Relaxed structures from a DFT study of Ir on Ga's site in GaN (P63mc)

They can include metastable forms and reference structures, such as a clean host or a free molecule. Learned potentials proposed many of the starting structures, and made any amorphous part.

A periodic cell (Ga35IrN36, charge -2, atomic moments summing to 1.7 μB), relaxed in r2SCAN with forces of up to 0.27 eV/Å left:
72
Lattice="9.5516 0 0 4.7758 8.2719 0 0 0 10.3689" pbc="T T T"
Ga 6.411 1.849 0.013
Ga 3.19 1.878 0.027
Ga 7.978 4.563 0.013
Ga 11.119 4.564 0
Ga 6.346 7.317 0.031
Ga 12.757 7.399 -0.001
N 3.21 1.851 1.992
N 6.345 1.851 1.972
N 4.765 4.604 1.958
N 7.938 4.609 1.972
N 11.135 4.607 1.964
N 6.369 7.327 1.993
N 9.545 7.359 1.959
N 12.724 7.359 1.962
N 9.475 1.886 2.055
Ga 1.539 0.953 2.484
Ga 4.775 0.92 2.601
Ga 7.941 0.935 2.588
Ga 3.17 3.688 2.591
Ga 6.359 3.683 2.599
Ga 9.532 3.69 2.59
Ga 4.76 6.443 2.592
Ga 7.961 6.435 2.599
Ga 11.136 6.441 2.586
N 1.59 0.928 4.511
N 3.176 3.702 4.543
N 4.756 6.439 4.542
N 4.78 0.92 4.553
N 7.937 0.921 4.554
N 6.359 3.688 4.556
N 9.545 3.708 4.556
N 7.967 6.44 4.55
N 11.134 6.447 4.552
Ga 3.179 1.85 5.142
Ga 9.543 1.851 5.139
Ga 6.362 7.362 5.14
Ga 6.361 1.847 5.203
Ga 4.769 4.607 5.192
Ga 7.955 4.608 5.202
Ga 11.133 4.609 5.198
Ga 9.545 7.364 5.209
Ga 12.724 7.367 5.198
N 6.351 1.847 7.145
N 3.191 1.867 7.08
N 9.525 1.852 7.078
N 4.767 4.6 7.135
N 7.942 4.602 7.143
N 11.129 4.605 7.145
N 6.348 7.325 7.075
N 12.72 7.361 7.146
N 9.533 7.364 7.162
Ga 1.583 0.92 7.671
Ga 4.749 0.939 7.814
Ga 7.961 0.94 7.82
Ga 3.171 3.68 7.775
Ga 6.359 3.682 7.796
Ga 9.535 3.665 7.823
Ga 4.767 6.442 7.774
Ga 7.93 6.444 7.815
Ga 11.13 6.441 7.814
N 2.062 0.623 9.466
N 7.94 0.93 9.736
N 3.202 3.707 9.718
N 6.359 3.688 9.743
N 9.535 3.717 9.734
N 4.764 6.414 9.719
N 4.822 0.947 9.759
N 7.972 6.385 9.755
N 11.15 6.439 9.753
Ir 10.069 1.568 10.288
Ga 4.774 4.602 10.368
Ga 9.54 7.364 10.361

A periodic cell (Ga35IrN36, charge -2, net moment 2 μB), relaxed in HSE06 with forces of up to 0.18 eV/Å left:
72
Lattice="9.5516 0 0 4.7758 8.2719 0 0 0 10.3689" pbc="T T T"
Ir 9.592 1.821 0.481
N 3.211 1.838 1.94
N 6.351 1.837 1.937
N 4.78 4.596 1.945
N 7.954 4.614 1.943
N 11.157 4.613 1.942
N 6.383 7.331 1.945
N 12.729 7.335 1.94
N 9.556 7.351 1.943
N 9.533 1.849 2.496
Ga 1.627 0.902 2.567
Ga 4.779 0.919 2.575
Ga 7.915 0.893 2.587
Ga 3.182 3.672 2.57
Ga 6.38 3.672 2.571
Ga 9.554 3.731 2.591
Ga 4.779 6.442 2.571
Ga 7.964 6.434 2.578
Ga 11.148 6.432 2.576
N 4.784 0.917 4.533
N 3.193 3.681 4.528
N 6.376 3.679 4.53
N 4.782 6.436 4.529
N 7.971 6.438 4.535
N 11.147 6.438 4.534
N 1.653 0.894 4.56
N 7.909 0.889 4.57
N 9.561 3.746 4.572
Ga 9.556 1.842 5.04
Ga 3.201 1.84 5.182
Ga 6.363 1.839 5.189
Ga 4.784 4.598 5.171
Ga 7.964 4.608 5.19
Ga 11.156 4.609 5.19
Ga 12.735 7.347 5.188
Ga 6.381 7.351 5.181
Ga 9.559 7.355 5.183
N 9.553 1.836 7.031
N 3.199 1.846 7.12
N 6.355 1.845 7.127
N 4.779 4.594 7.125
N 7.949 4.6 7.127
N 11.161 4.6 7.128
N 6.369 7.335 7.119
N 12.739 7.333 7.125
N 9.555 7.351 7.137
Ga 1.571 0.931 7.741
Ga 7.985 0.93 7.746
Ga 4.776 0.922 7.795
Ga 9.554 3.645 7.752
Ga 3.187 3.674 7.775
Ga 6.371 3.674 7.776
Ga 4.779 6.433 7.774
Ga 7.958 6.431 7.795
Ga 11.15 6.429 7.797
N 1.656 0.887 9.627
N 7.92 0.894 9.636
N 9.558 3.73 9.642
N 4.783 0.933 9.739
N 3.199 3.683 9.723
N 6.371 3.681 9.724
N 4.783 6.428 9.721
N 7.959 6.431 9.737
N 11.161 6.429 9.741
Ga 3.138 1.831 10.341
Ga 6.426 1.828 10.339
Ga 8.002 4.562 10.342
Ga 11.116 4.557 10.342
Ga 6.357 7.403 10.343
Ga 9.559 7.354 10.346
Ga 12.761 7.406 10.341
Ga 4.785 4.598 10.357

A periodic cell (Ga35IrN36, charge +4), relaxed in HSE06 with forces of up to 0.15 eV/Å left:
72
Lattice="9.5516 0 0 4.7758 8.2719 0 0 0 10.3689" pbc="T T T"
Ga 6.29 1.9 0.037
Ga 4.788 4.603 0.013
Ga 11.235 4.641 0.049
Ga 7.879 4.654 0.038
Ga 6.381 7.242 0.037
Ga 12.749 7.252 0.036
Ga 9.567 7.36 0.026
Ga 3.273 1.898 0.051
N 9.564 1.841 1.798
N 7.956 4.601 1.947
N 6.375 7.343 1.945
N 3.19 1.845 1.965
N 6.369 1.848 1.956
N 4.779 4.595 1.953
N 11.153 4.591 1.964
N 12.745 7.342 1.953
N 9.56 7.355 1.961
Ga 7.846 0.848 2.64
Ga 1.679 0.857 2.62
Ga 4.771 0.902 2.626
Ga 3.2 3.684 2.63
Ga 6.359 3.69 2.625
Ga 9.544 3.777 2.62
Ga 4.785 6.417 2.623
Ga 7.98 6.441 2.618
Ga 11.13 6.433 2.624
N 1.596 0.919 4.532
N 7.965 0.919 4.54
N 9.555 3.677 4.534
N 7.971 6.44 4.549
N 4.785 0.92 4.557
N 3.193 3.681 4.561
N 6.373 3.683 4.558
N 4.786 6.433 4.554
N 11.15 6.437 4.555
Ga 9.559 1.842 5.14
Ga 3.2 1.852 5.177
Ga 6.36 1.857 5.182
Ga 4.781 4.598 5.195
Ga 7.952 4.606 5.178
Ga 11.162 4.602 5.178
Ga 6.375 7.338 5.176
Ga 12.749 7.332 5.181
Ga 9.562 7.356 5.196
N 3.187 1.837 7.146
N 9.546 1.83 7.121
N 4.775 4.591 7.147
N 7.956 4.598 7.142
N 11.146 4.591 7.145
N 6.372 7.343 7.141
N 9.558 7.353 7.146
N 6.365 1.841 7.154
N 12.739 7.341 7.152
Ga 1.6 0.905 7.634
Ga 7.945 0.905 7.622
Ga 9.547 3.684 7.637
Ga 7.973 6.438 7.75
Ga 4.773 0.908 7.761
Ga 3.189 3.678 7.762
Ga 6.363 3.685 7.76
Ga 4.783 6.42 7.759
Ga 11.136 6.43 7.76
N 4.781 0.919 9.73
N 1.55 1.021 9.723
N 9.613 3.587 9.715
N 3.193 3.682 9.727
N 6.382 3.687 9.724
N 4.793 6.442 9.723
N 7.986 6.445 9.718
N 11.146 6.436 9.73
N 8.006 0.951 9.816
Ir 9.551 1.834 10.309

A periodic cell (Ga35IrN36, charge +4, net moment 2 μB), relaxed in HSE06:
72
Lattice="9.5516 0 0 4.7758 8.2719 0 0 0 10.3689" pbc="T T T"
Ga 3.277 1.897 0.038
Ga 6.292 1.893 0.042
Ga 4.781 4.596 0.009
Ga 7.875 4.649 0.039
Ga 11.242 4.645 0.036
Ga 6.373 7.248 0.04
Ga 12.747 7.256 0.041
Ga 9.556 7.353 0.025
N 9.56 1.838 1.8
N 3.191 1.842 1.952
N 6.368 1.843 1.959
N 4.78 4.594 1.95
N 7.956 4.594 1.95
N 11.153 4.592 1.95
N 6.368 7.345 1.951
N 12.742 7.343 1.958
N 9.554 7.35 1.961
Ga 1.7 0.857 2.628
Ga 4.778 0.902 2.619
Ga 7.851 0.852 2.641
Ga 3.201 3.683 2.624
Ga 6.358 3.684 2.626
Ga 9.554 3.795 2.628
Ga 4.78 6.416 2.625
Ga 7.975 6.439 2.621
Ga 11.133 6.438 2.618
N 1.599 0.923 4.535
N 7.968 0.922 4.547
N 9.56 3.678 4.534
N 4.781 0.921 4.553
N 3.193 3.681 4.556
N 6.373 3.682 4.557
N 4.785 6.434 4.556
N 7.969 6.437 4.553
N 11.15 6.434 4.552
Ga 9.562 1.843 5.138
Ga 3.204 1.852 5.181
Ga 6.356 1.855 5.179
Ga 4.784 4.599 5.194
Ga 7.952 4.605 5.179
Ga 11.167 4.603 5.181
Ga 6.374 7.339 5.178
Ga 12.746 7.332 5.177
Ga 9.559 7.355 5.193
N 3.191 1.841 7.148
N 6.367 1.841 7.147
N 9.554 1.837 7.12
N 4.783 4.597 7.145
N 7.962 4.596 7.149
N 11.153 4.596 7.148
N 12.74 7.348 7.145
N 6.372 7.35 7.148
N 9.555 7.352 7.144
Ga 1.607 0.915 7.631
Ga 7.951 0.912 7.619
Ga 9.558 3.688 7.632
Ga 4.78 0.909 7.757
Ga 3.199 3.682 7.758
Ga 6.366 3.68 7.761
Ga 4.781 6.426 7.761
Ga 7.973 6.438 7.757
Ga 11.139 6.439 7.756
N 4.783 0.912 9.727
N 3.191 3.679 9.722
N 6.378 3.678 9.725
N 4.784 6.439 9.726
N 7.973 6.44 9.723
N 11.143 6.441 9.726
N 1.528 0.977 9.76
N 8.023 0.957 9.764
N 9.569 3.589 9.757
Ir 9.55 1.836 10.327

A periodic cell (Ga35IrN36, charge -4), relaxed in HSE06:
72
Lattice="9.5516 0 0 4.7758 8.2719 0 0 0 10.3689" pbc="T T T"
Ga 2.965 1.862 0.044
Ga 11.106 4.526 0.003
Ga 12.769 7.411 0
Ga 6.227 7.515 0.047
Ir 10.054 1.54 0.287
N 6.371 1.826 1.962
N 4.781 4.583 1.953
N 7.963 4.583 1.96
N 11.152 4.595 1.979
N 9.566 7.333 1.97
N 12.729 7.331 1.975
N 3.295 1.844 2.065
N 6.406 7.239 2.063
N 9.441 1.887 2.318
Ga 1.572 0.921 2.384
Ga 4.814 0.897 2.608
Ga 7.93 0.898 2.609
Ga 3.191 3.662 2.586
Ga 6.382 3.658 2.58
Ga 9.546 3.692 2.604
Ga 4.779 6.42 2.586
Ga 7.988 6.396 2.604
Ga 11.15 6.418 2.592
N 1.616 0.902 4.519
N 3.186 3.702 4.542
N 4.749 6.413 4.54
N 4.808 0.887 4.565
N 7.911 0.883 4.588
N 6.372 3.667 4.552
N 9.555 3.727 4.586
N 7.997 6.412 4.561
N 11.138 6.431 4.564
Ga 3.198 1.834 5.1
Ga 9.548 1.835 5.061
Ga 6.373 7.335 5.096
Ga 6.361 1.827 5.23
Ga 4.778 4.59 5.194
Ga 7.962 4.597 5.227
Ga 11.146 4.6 5.213
Ga 9.555 7.344 5.238
Ga 12.726 7.339 5.213
N 9.507 1.849 7.031
N 3.217 1.876 7.023
N 6.341 7.28 7.016
N 4.772 4.584 7.134
N 11.143 4.601 7.148
N 12.719 7.331 7.147
N 6.336 1.837 7.162
N 7.934 4.599 7.159
N 9.529 7.352 7.188
Ga 1.575 0.91 7.541
Ga 7.965 0.924 7.812
Ga 9.54 3.646 7.815
Ga 3.174 3.659 7.779
Ga 6.36 3.668 7.808
Ga 4.775 6.431 7.778
Ga 7.902 6.454 7.849
Ga 4.716 0.938 7.851
Ga 11.13 6.427 7.854
N 1.902 0.719 9.294
N 7.86 0.881 9.681
N 3.199 3.704 9.71
N 6.36 3.674 9.748
N 9.53 3.787 9.68
N 4.751 6.398 9.709
N 4.737 0.958 9.791
N 7.904 6.437 9.783
N 11.138 6.43 9.786
Ga 6.38 1.814 10.363
Ga 4.771 4.591 10.359
Ga 7.981 4.588 10.36
Ga 9.51 7.367 10.361

A periodic cell (Ga35IrN36, charge -3, net moment 1 μB), relaxed in HSE06 with forces of up to 0.10 eV/Å left:
72
Lattice="9.5516 0 0 4.7758 8.2719 0 0 0 10.3689" pbc="T T T"
Ga 12.819 7.439 0.015
Ga 6.273 7.459 0.035
Ir 9.603 1.477 0.525
N 3.218 1.825 1.937
N 6.355 1.826 1.932
N 4.782 4.572 1.95
N 7.957 4.609 1.954
N 11.157 4.607 1.954
N 6.401 7.274 2.007
N 9.558 7.341 1.955
N 12.716 7.284 1.984
Ga 1.587 0.894 2.504
Ga 7.974 0.893 2.506
N 9.544 1.954 2.496
Ga 4.786 0.91 2.57
Ga 3.176 3.655 2.566
Ga 6.388 3.657 2.567
Ga 9.556 3.78 2.633
Ga 4.78 6.418 2.583
Ga 7.976 6.419 2.601
Ga 11.143 6.421 2.595
N 1.645 0.892 4.54
N 4.787 0.908 4.532
N 7.925 0.887 4.541
N 3.189 3.677 4.529
N 6.381 3.674 4.531
N 4.782 6.418 4.541
N 9.561 3.764 4.607
N 7.98 6.433 4.558
N 11.141 6.434 4.555
Ga 9.558 1.848 5.026
Ga 3.196 1.83 5.164
Ga 6.376 1.828 5.168
Ga 4.785 4.585 5.175
Ga 7.96 4.611 5.219
Ga 11.161 4.611 5.218
Ga 12.738 7.349 5.173
Ga 6.379 7.35 5.166
Ga 9.56 7.352 5.207
N 9.55 1.857 7.031
N 3.206 1.849 7.103
N 6.353 1.846 7.109
N 4.779 4.583 7.125
N 7.94 4.608 7.148
N 11.166 4.606 7.148
N 6.363 7.331 7.102
N 12.741 7.329 7.109
N 9.553 7.349 7.159
Ga 1.57 0.931 7.705
Ga 7.986 0.928 7.72
Ga 4.777 0.926 7.797
Ga 3.185 3.67 7.783
Ga 6.372 3.67 7.784
Ga 9.552 3.661 7.802
Ga 4.779 6.428 7.769
Ga 7.941 6.443 7.83
Ga 11.16 6.438 7.828
N 1.684 0.885 9.565
N 7.896 0.883 9.587
N 4.782 0.942 9.739
N 3.191 3.684 9.728
N 6.373 3.682 9.728
N 9.55 3.846 9.663
N 4.778 6.397 9.704
N 7.92 6.474 9.766
N 11.183 6.462 9.765
Ga 3.126 1.832 10.337
Ga 6.437 1.828 10.333
Ga 9.552 7.356 10.35
Ga 4.782 4.587 10.359
Ga 7.993 4.601 10.352
Ga 11.115 4.588 10.352

A periodic cell (Ga35IrN36, charge -2), relaxed in HSE06 with forces of up to 0.15 eV/Å left:
72
Lattice="9.5516 0 0 4.7758 8.2719 0 0 0 10.3689" pbc="T T T"
Ga 6.298 7.42 0.015
Ga 12.81 7.408 0.008
Ir 9.561 1.481 0.499
N 3.193 1.819 1.927
N 6.368 1.82 1.926
N 4.78 4.569 1.947
N 7.956 4.611 1.948
N 11.155 4.608 1.945
N 9.556 7.343 1.946
N 6.391 7.293 1.986
N 12.721 7.292 1.976
N 9.555 1.945 2.38
Ga 1.608 0.871 2.566
Ga 4.781 0.912 2.559
Ga 7.954 0.869 2.56
Ga 3.173 3.658 2.564
Ga 6.387 3.658 2.565
Ga 9.555 3.786 2.626
Ga 4.78 6.411 2.583
Ga 7.971 6.424 2.59
Ga 11.141 6.422 2.587
N 1.63 0.905 4.547
N 4.785 0.918 4.523
N 7.941 0.902 4.542
N 3.189 3.676 4.525
N 6.38 3.674 4.526
N 4.784 6.422 4.537
N 7.974 6.44 4.545
N 11.145 6.44 4.544
N 9.56 3.753 4.587
Ga 9.56 1.862 5.075
Ga 3.198 1.837 5.172
Ga 6.373 1.835 5.171
Ga 4.784 4.586 5.172
Ga 7.958 4.615 5.204
Ga 11.161 4.615 5.204
Ga 12.741 7.349 5.173
Ga 6.377 7.35 5.173
Ga 9.559 7.356 5.19
N 9.553 1.869 7.046
N 3.195 1.841 7.115
N 6.365 1.84 7.116
N 4.779 4.584 7.122
N 7.939 4.612 7.133
N 11.169 4.61 7.134
N 6.361 7.344 7.107
N 12.746 7.342 7.108
N 9.554 7.352 7.142
Ga 1.56 0.934 7.722
Ga 7.998 0.932 7.723
Ga 4.779 0.922 7.78
Ga 3.183 3.674 7.777
Ga 6.374 3.673 7.777
Ga 9.552 3.685 7.795
Ga 4.779 6.427 7.767
Ga 7.947 6.444 7.807
Ga 11.159 6.441 7.806
N 1.591 0.906 9.614
N 7.983 0.901 9.617
N 4.785 0.942 9.727
N 3.188 3.679 9.724
N 6.379 3.678 9.724
N 9.552 3.872 9.653
N 4.782 6.393 9.707
N 7.927 6.485 9.746
N 11.185 6.478 9.746
Ga 3.129 1.832 10.328
Ga 6.44 1.831 10.328
Ga 7.991 4.611 10.344
Ga 11.12 4.603 10.343
Ga 9.556 7.357 10.347
Ga 4.783 4.578 10.357

A periodic cell (Ga35IrN36, charge -1, net moment 1 μB), relaxed in HSE06:
72
Lattice="9.5516 0 0 4.7758 8.2719 0 0 0 10.3689" pbc="T T T"
Ir 9.55 1.666 0.406
N 3.189 1.836 1.931
N 6.369 1.837 1.93
N 4.779 4.592 1.946
N 11.152 4.616 1.948
N 6.374 7.35 1.945
N 9.556 7.357 1.945
N 12.737 7.35 1.941
N 7.956 4.619 1.951
N 9.555 1.932 2.351
Ga 1.625 0.905 2.605
Ga 4.779 0.926 2.564
Ga 7.932 0.905 2.604
Ga 3.179 3.675 2.574
Ga 6.379 3.676 2.575
Ga 4.78 6.436 2.572
Ga 7.959 6.445 2.579
Ga 11.152 6.443 2.578
Ga 9.554 3.788 2.652
N 4.785 0.925 4.524
N 3.189 3.683 4.532
N 6.379 3.682 4.532
N 4.784 6.436 4.526
N 7.969 6.445 4.535
N 11.151 6.445 4.535
N 1.627 0.914 4.562
N 7.944 0.914 4.56
N 9.56 3.745 4.598
Ga 9.56 1.862 5.111
Ga 3.202 1.846 5.18
Ga 6.367 1.845 5.18
Ga 4.784 4.598 5.17
Ga 7.958 4.617 5.204
Ga 11.161 4.617 5.205
Ga 6.376 7.352 5.176
Ga 9.56 7.361 5.177
Ga 12.743 7.352 5.176
N 3.196 1.839 7.122
N 6.363 1.838 7.123
N 9.554 1.844 7.07
N 4.779 4.585 7.124
N 7.953 4.596 7.142
N 11.155 4.595 7.143
N 6.368 7.332 7.114
N 9.555 7.348 7.131
N 12.741 7.332 7.115
Ga 1.573 0.92 7.723
Ga 7.985 0.92 7.72
Ga 4.779 0.917 7.775
Ga 3.186 3.671 7.776
Ga 6.372 3.672 7.775
Ga 9.553 3.653 7.79
Ga 4.779 6.423 7.765
Ga 7.959 6.431 7.785
Ga 11.15 6.429 7.785
N 1.591 0.887 9.628
N 7.981 0.89 9.629
N 4.784 0.924 9.726
N 3.188 3.671 9.726
N 6.377 3.673 9.725
N 9.554 3.703 9.701
N 4.784 6.408 9.715
N 7.962 6.436 9.731
N 11.158 6.434 9.732
Ga 3.142 1.825 10.333
Ga 6.423 1.827 10.333
Ga 6.356 7.371 10.342
Ga 12.764 7.368 10.341
Ga 4.782 4.579 10.359
Ga 7.993 4.575 10.354
Ga 11.12 4.569 10.353
Ga 9.559 7.35 10.353

A periodic cell (Ga35IrN36, charge +3, net moment 1 μB), relaxed in DD-RSH-CAM:
72
Lattice="9.5516 0 0 4.7758 8.2719 0 0 0 10.3689" pbc="T T T"
Ga 3.252 1.891 0.034
Ga 6.295 1.892 0.027
Ga 4.783 4.602 -0.001
Ga 7.894 4.64 0.022
Ga 11.218 4.628 0.032
Ga 6.374 7.27 0.022
Ga 12.742 7.263 0.025
Ga 9.557 7.357 0.012
N 9.555 1.839 1.827
N 6.361 1.844 1.949
N 4.774 4.594 1.944
N 7.953 4.598 1.941
N 6.368 7.343 1.941
N 12.737 7.341 1.947
N 3.185 1.842 1.954
N 11.147 4.592 1.952
N 9.553 7.353 1.95
Ga 1.654 0.873 2.601
Ga 4.771 0.907 2.607
Ga 7.876 0.869 2.611
Ga 3.192 3.681 2.611
Ga 6.357 3.685 2.607
Ga 9.544 3.75 2.6
Ga 4.778 6.419 2.606
Ga 7.971 6.438 2.603
Ga 11.131 6.433 2.606
N 1.589 0.922 4.527
N 4.779 0.921 4.545
N 7.965 0.922 4.529
N 3.189 3.68 4.548
N 6.37 3.682 4.545
N 9.552 3.673 4.527
N 4.781 6.434 4.544
N 7.965 6.437 4.541
N 11.147 6.436 4.544
Ga 9.553 1.84 5.146
Ga 3.193 1.848 5.165
Ga 6.359 1.851 5.168
Ga 4.778 4.597 5.182
Ga 7.952 4.603 5.168
Ga 11.156 4.6 5.166
Ga 6.37 7.342 5.167
Ga 12.741 7.339 5.167
Ga 9.555 7.356 5.179
N 3.18 1.836 7.133
N 6.361 1.839 7.137
N 9.543 1.83 7.127
N 4.772 4.592 7.136
N 7.955 4.595 7.134
N 11.142 4.591 7.132
N 6.367 7.346 7.133
N 12.733 7.344 7.136
N 9.551 7.351 7.133
Ga 1.598 0.91 7.658
Ga 4.77 0.911 7.748
Ga 7.941 0.906 7.65
Ga 9.548 3.683 7.66
Ga 7.966 6.436 7.745
Ga 11.134 6.43 7.748
Ga 3.186 3.677 7.755
Ga 6.361 3.681 7.753
Ga 4.776 6.424 7.752
N 4.775 0.917 9.717
N 1.559 0.983 9.725
N 9.585 3.614 9.717
N 3.192 3.683 9.719
N 6.377 3.684 9.716
N 4.786 6.441 9.715
N 7.975 6.442 9.711
N 11.139 6.434 9.717
N 7.983 0.937 9.768
Ir 9.536 1.826 10.301

A periodic cell (Ga35IrN36, charge +2), relaxed in DD-RSH-CAM:
72
Lattice="9.5516 0 0 4.7758 8.2719 0 0 0 10.3689" pbc="T T T"
Ga 3.233 1.876 0.021
Ga 6.314 1.875 0.022
Ga 7.913 4.628 0.017
Ga 11.199 4.619 0.02
Ga 6.373 7.295 0.018
Ga 12.737 7.287 0.021
Ga 9.552 7.353 0.006
N 9.549 1.835 1.876
N 4.775 4.594 1.943
N 7.954 4.596 1.947
N 11.147 4.593 1.949
N 6.367 7.346 1.948
N 9.551 7.351 1.948
N 3.186 1.84 1.95
N 6.361 1.84 1.95
N 12.734 7.344 1.95
Ga 1.63 0.894 2.591
Ga 4.774 0.91 2.599
Ga 7.916 0.893 2.593
Ga 3.191 3.68 2.6
Ga 6.36 3.681 2.599
Ga 9.55 3.72 2.591
Ga 4.776 6.423 2.599
Ga 7.966 6.436 2.599
Ga 11.135 6.434 2.598
N 1.589 0.924 4.53
N 4.779 0.921 4.542
N 7.967 0.923 4.531
N 3.19 3.68 4.543
N 6.371 3.681 4.543
N 9.554 3.672 4.53
N 4.781 6.435 4.542
N 7.964 6.437 4.542
N 11.146 6.436 4.542
Ga 3.192 1.846 5.165
Ga 6.364 1.846 5.166
Ga 9.553 1.84 5.16
Ga 4.779 4.598 5.179
Ga 7.956 4.601 5.168
Ga 11.154 4.599 5.166
Ga 6.37 7.348 5.168
Ga 12.74 7.346 5.165
Ga 9.555 7.355 5.176
N 3.183 1.838 7.128
N 6.362 1.839 7.129
N 9.547 1.833 7.142
N 4.775 4.594 7.134
N 7.957 4.595 7.133
N 11.144 4.593 7.129
N 6.367 7.349 7.132
N 12.734 7.345 7.128
N 9.55 7.351 7.132
Ga 1.604 0.912 7.694
Ga 4.773 0.914 7.749
Ga 7.941 0.907 7.687
Ga 9.552 3.688 7.694
Ga 11.138 6.432 7.749
Ga 3.187 3.677 7.757
Ga 6.363 3.677 7.758
Ga 4.775 6.428 7.757
Ga 7.963 6.434 7.753
N 1.582 0.935 9.726
N 4.774 0.916 9.716
N 7.962 0.921 9.725
N 3.19 3.681 9.719
N 6.374 3.679 9.719
N 9.558 3.66 9.724
N 4.781 6.439 9.72
N 7.969 6.439 9.715
N 11.139 6.434 9.716
Ir 9.539 1.831 10.289
Ga 4.781 4.599 10.364

A periodic cell (Ga35IrN36, net moment 2 μB), relaxed in DD-RSH-CAM with forces of up to 0.20 eV/Å left:
72
Lattice="9.5516 0 0 4.7758 8.2719 0 0 0 10.3689" pbc="T T T"
Ga 3.183 1.823 0.011
Ir 9.551 1.833 0.002
Ga 7.929 4.616 0.015
Ga 11.13 4.601 0.009
Ga 6.371 7.313 0.017
N 6.4 1.84 1.941
N 4.779 4.594 1.948
N 9.563 7.355 1.949
N 12.756 7.373 1.94
N 3.21 1.837 1.96
N 7.965 4.603 1.966
N 11.159 4.613 1.959
N 6.38 7.346 1.967
N 9.631 1.879 2.053
Ga 1.637 0.91 2.618
Ga 4.804 0.921 2.584
Ga 7.999 0.937 2.587
Ga 3.189 3.676 2.595
Ga 6.374 3.68 2.587
Ga 9.57 3.714 2.617
Ga 4.785 6.433 2.589
Ga 7.974 6.438 2.601
Ga 11.162 6.451 2.584
N 4.791 0.923 4.538
N 7.977 0.928 4.546
N 3.19 3.678 4.549
N 6.375 3.684 4.538
N 4.788 6.433 4.539
N 11.156 6.443 4.538
N 1.62 0.913 4.567
N 9.562 3.7 4.566
N 7.976 6.441 4.55
Ga 3.203 1.841 5.193
Ga 6.376 1.848 5.169
Ga 9.576 1.85 5.171
Ga 4.781 4.596 5.183
Ga 7.962 4.605 5.186
Ga 11.157 4.608 5.192
Ga 6.379 7.347 5.187
Ga 9.566 7.359 5.186
Ga 12.749 7.353 5.169
N 3.181 1.83 7.145
N 6.354 1.843 7.115
N 9.556 1.838 7.135
N 4.765 4.586 7.137
N 7.945 4.596 7.133
N 11.138 4.593 7.144
N 6.363 7.335 7.134
N 9.55 7.349 7.14
N 12.735 7.334 7.114
Ga 7.946 0.908 7.706
Ga 1.591 0.897 7.768
Ga 4.776 0.916 7.777
Ga 3.173 3.668 7.78
Ga 6.36 3.674 7.771
Ga 9.535 3.684 7.77
Ga 4.772 6.424 7.772
Ga 7.957 6.429 7.784
Ga 11.144 6.431 7.777
N 7.905 0.885 9.625
N 1.642 0.829 9.729
N 4.779 0.922 9.732
N 3.16 3.661 9.736
N 6.355 3.679 9.728
N 9.501 3.768 9.726
N 4.774 6.419 9.729
N 7.961 6.434 9.733
N 11.149 6.433 9.731
Ga 12.742 7.354 10.35
Ga 6.375 1.841 10.35
Ga 4.755 4.582 10.364
Ga 9.553 7.351 10.362

A periodic cell (Ga35IrN36, charge -2, net moment 2 μB), relaxed in DD-RSH-CAM with forces of up to 0.14 eV/Å left:
72
Lattice="9.5516 0 0 4.7758 8.2719 0 0 0 10.3689" pbc="T T T"
Ir 9.584 1.826 0.476
N 3.203 1.835 1.942
N 6.357 1.835 1.94
N 4.78 4.595 1.945
N 7.958 4.61 1.946
N 11.153 4.609 1.945
N 6.381 7.339 1.947
N 12.73 7.341 1.943
N 9.555 7.351 1.945
N 9.543 1.844 2.491
Ga 1.631 0.899 2.591
Ga 4.78 0.92 2.571
Ga 7.919 0.895 2.602
Ga 3.182 3.672 2.566
Ga 6.379 3.672 2.566
Ga 9.555 3.728 2.605
Ga 4.78 6.442 2.567
Ga 7.962 6.433 2.574
Ga 11.149 6.432 2.573
N 4.783 0.917 4.532
N 3.193 3.681 4.526
N 6.376 3.679 4.527
N 4.783 6.436 4.527
N 7.971 6.439 4.533
N 11.147 6.439 4.534
N 1.649 0.896 4.572
N 7.917 0.893 4.578
N 9.561 3.739 4.58
Ga 9.559 1.841 5.065
Ga 3.202 1.841 5.182
Ga 6.362 1.84 5.186
Ga 4.784 4.599 5.168
Ga 7.962 4.609 5.187
Ga 11.157 4.609 5.188
Ga 6.381 7.348 5.182
Ga 12.736 7.346 5.186
Ga 9.559 7.356 5.181
N 3.202 1.848 7.119
N 6.353 1.847 7.121
N 9.552 1.836 7.055
N 4.779 4.593 7.122
N 7.945 4.601 7.122
N 11.163 4.601 7.124
N 6.368 7.331 7.118
N 12.739 7.33 7.121
N 9.554 7.35 7.138
Ga 1.578 0.926 7.742
Ga 7.976 0.926 7.745
Ga 4.777 0.924 7.793
Ga 3.187 3.675 7.772
Ga 6.37 3.675 7.773
Ga 9.554 3.655 7.75
Ga 4.779 6.432 7.771
Ga 7.957 6.43 7.793
Ga 11.151 6.428 7.795
N 1.675 0.875 9.622
N 7.899 0.881 9.628
N 9.558 3.757 9.634
N 4.783 0.933 9.739
N 3.198 3.682 9.722
N 6.371 3.682 9.723
N 4.784 6.429 9.721
N 7.959 6.431 9.736
N 11.161 6.429 9.74
Ga 3.143 1.829 10.338
Ga 6.422 1.827 10.336
Ga 8 4.565 10.339
Ga 11.117 4.561 10.34
Ga 6.361 7.4 10.34
Ga 9.559 7.354 10.345
Ga 12.757 7.402 10.338
Ga 4.783 4.598 10.354
